DFT results

When Zn_{Li} in α-Li2O (site fraction 1/16) is calculated with PBE (remark: doubtful: the moment doesn't fit the electron count, so bands are partly filled on this k-mesh), the theoretical largest gap near EF is 3.196 eV and the theoretical energy separation between the highest filled and lowest empty states is 0.000 eV. In the lab, undoped Li2O (Fm-3m) shows an optical gap of 6.6 eV (optical absorption). When ZnInAlO4 (Imma) is calculated with MACE-MPA-0 (machine-learned potential), the Hill-averaged shear modulus GH is 73.79 GPa, the Hill Young's modulus EH is 191.8 GPa, the max. Γ phonon freq. (computed cell) is 621.7 cm-1, the Poisson's ratio (Hill) is 0.300, the aggregate compressional wave velocity VP is 6.799 km/s and the aggregate shear-wave velocity VS is 3.635 km/s. We ran LAK on Ge2SiN4 (I-42d) and found that its theoretical largest gap near EF is 3.534 eV and its theoretical energy separation between the highest filled and lowest empty states is 3.534 eV. When a (10-10) slab of TiVC2 (R-3m) (4.3 Å slab) is calculated with PBE, the theoretical bandgap is 0.00 eV. When F_{O} in CuO (P4_2/mmc) (site fraction 1/16) is calculated with rev-vdW-DF2, the N(E) within ~0.4 eV of EF is 0.610 states/eV per atom. We ran PBE on AgCoGaO3 (Pmn2_1) and found that its lattice parameter a is 4.002 Å, its b-axis length is 3.383 Å, its cell parameter along the c axis is 10.65 Å, its density is 6.554 g/cm3, its average nearest-neighbour interatomic distance is 2.017 Å and its mean Ga–neighbor distance (5 nearest neighbors) is 1.970 Å. We ran PBEsol+D3(BJ) on AuAlGa (F-43m) (remark: doubtful: it includes the strain energy of another functional's geometry) and found that its formation energy per atom is -0.33 eV atom⁻¹. We ran PBEsol+D3 on Se8S (P1) (remark: doubtful: it includes the strain energy of another functional's geometry) and found that its mixing energy relative to Se and S in the P3121 structure is 17.86 meV atom⁻¹. When ZnAl2 (Immm) is calculated with PBEsol, the lattice parameter a is 2.815 Å, the b-axis length is 3.953 Å and the cell parameter along the c axis is 8.469 Å. We ran SevenNet-l3i5 (machine-learned potential) on CoPd2Ni (Pmm2) and found that its atomic volume is 13.3 Å^3/atom. When Fe3CoB4 (Pm) is calculated with r2SCAN, the N(E) within ~0.4 eV of EF is 0.601 states/eV per atom, the DOS spin polarization near EF is -32.82 % and the highest spin magnetic moment among all atomic sites is 1.971 μ_B. We ran LDA (VWN) on In substituting for Pd in Pd (Fm-3m) (1 in 27) and found that its N(E) within ~0.4 eV of EF is 1.571 states/eV per atom. We ran LDA on Pb_{Ta} in Ta2VC3 (C2/m) (site fraction 1/10) (remark: doubtful: it includes the strain energy of another functional's geometry) and found that its substitution energy E_sub is 8.66 eV. When an atomically thin sheet of 3R-MoS2 (R3m) (1 monolayer) is calculated with PET-OMat-S+D3(BJ) (machine-learned potential), the energy of cleavage is 0.48 J/m2. We ran PBE+D3(BJ) on the (010) surface of GeSiO4 (Cmmm) (9.2 Å film) and found that its valence band maximum below the vacuum level is 7.50 eV. We ran PBE on Pb substituting for Ge in a sheet of GeS (1 in 16) (remark: doubtful) and found that its valence band maximum below the vacuum level is 5.08 eV. When the (11-20) surface of WC-type NbN (P-6m2) (8.8 Å film) is calculated with PBE (remark: doubtful: it includes the strain energy of another functional's geometry), the surface energy per unit area is 2.88 J/m2. When 3R-Nb2CS2 is calculated with r²SCAN+D3(BJ), the theoretical bandgap is 0.00 eV. Experiment gives Nb2CS2 (MXene) a band gap of 0 eV (a metal, no gap). When a (11-20) slab of layered LiMoO2 (R-3m) (6.9 Å slab) is calculated with PBEsol, the average nearest-neighbour interatomic distance is 2.011 Å, the film thickness (nucleus to nucleus) is 5.644 Å and the shortest interatomic contact is 1.963 Å. When neutral V_{Si} (site 2 of 4) in ordered W0.25Mo0.75Si2 (C2/m) (supercell size: 36 atoms, reference: pure elements) is calculated with r2SCAN, the defect formation enthalpy ΔHf is 3.01 eV. We ran r2SCAN on neutral V_{Si} (site 1 of 5) in ordered TiSi0.875Ge0.125 (P2/m) (32-site supercell) and found that its N(E) within ~0.4 eV of EF is 0.613 states/eV per atom. When La4AlFe3O12 (Im-3m) is calculated with PET-OMat-S (machine-learned potential), the ΘD (elastic) is 540.7 K. We ran r2SCAN on ordered CdS0.5Se0.5 (P4/nmm) and found that its atomic volume is 21.7 Å^3/atom. We ran PBE on a (11-20) slab of AlBN2 (P3m1) (7.1 Å slab) and found that its surface energy per unit area is 0.74 J/m2. When a sheet of TaSe2 is calculated with revPBE, the workfunction is 5.28 eV. We ran r²SCAN+D3(BJ) on BiSbSeTe2 (C2/m) and found that its mh* (harmonic average over directions) is 0.143 mₑ. When an atomically thin sheet of ZrSnSe4 is calculated with SCAN (remark: doubtful), the workfunction is 6.07 eV. We ran HSE06 on ordered Mo0.5W0.5S2 (C2/m) and found that its theoretical smallest direct gap is 2.119 eV. Measurements on Mo0.5W0.5S2 (alloy, P63/mmc) find a smallest direct gap of 1.92 eV (80 K, reflectance). When pyrite-type PdSe2 is calculated with PET-OMAD-S (machine-learned potential), the atomic volume is 19.4 Å^3/atom. Measurements on PdSe2 (Pbca) find a volume of 21.20 Å³/atom (diffraction). When a (111) slab of Mg3P2 (Pn-3m) (7.0 Å slab) is calculated with PBE+D3, the valence band maximum below the vacuum level is 3.91 eV. When the (100) surface of MnP-type NiSi (Pnma) (10.2 Å film) is calculated with r²SCAN+rVV10 (remark: doubtful: it includes the strain energy of another functional's geometry), the surface energy per unit area is 2.60 J/m2. When neutral V_{Sn} (site 3 of 4) in Sn4GeSi7 (Pm) (supercell size: 24 atoms, reference: pure elements) is calculated with PBEsol, the defect formation enthalpy ΔHf is 2.44 eV.